Computed values

- B3 ZnO: DFT (r2SCAN) (remark: doubtful) lattice thermal conductivity at room temperature, averaged over x, y and z 53.58 W/(m K), direction-averaged lattice contribution to the thermal conductivity at room temperature with every element isotopically pure 60.27 W/(m K) [expt.: ZnO (P63mc): thermal conductivity 54 W/(m K) (300 K, handbook value)]
- Ge3Sb2Se2Te4 (No. 160): DFT (LDA) average DOS within approximately ±0.4 eV of the Fermi level 0.262 states/eV per atom
- LaNiSb2 (No. 129), +1% biaxial strain in the (110) plane, other dimensions held: DFT (LDA) average DOS within approximately ±0.2 eV of the Fermi level 0.655 states/eV per atom
- TaTi2SiC4 (P3m1): r2SCAN+rVV10 cell volume per atom 12.6 Å^3/atom
- Na3WO3F3 (R3): DFT (r2SCAN) electron band mass 2.65 m0
- Ba2SrCaTa2O9 (No. 164): DFT (r2SCAN) E_form -3.33 eV/atom
- BaSr2TiSn2O9 (No. 156): DFT (r2SCAN) electron band mass 1.09 m0
- Pd4Ag3Au (R-3m): HISS cell volume per atom 16.2 Å^3/atom
- Zn7Se3Te4 (No. 160): DFT (PBEsol) (remark: without LO-TO splitting) highest Γ-point phonon frequency 231 cm-1
- Ta4AuC2S (No. 187): hybrid DFT (HSE06) (remark: doubtful: it includes the strain energy of another functional's geometry) E_form -0.70 eV/atom
- PbRuTeO6 (P312), at 5 GPa: DFT (PBEsol) cell volume per atom 13.4 Å^3/atom
- zinc-blende CaTe, at 1.5 GPa: WC (remark: doubtful: it includes the strain energy of another functional's geometry) relative enthalpy ΔH (vs. NiAs-type) 395.3 meV/atom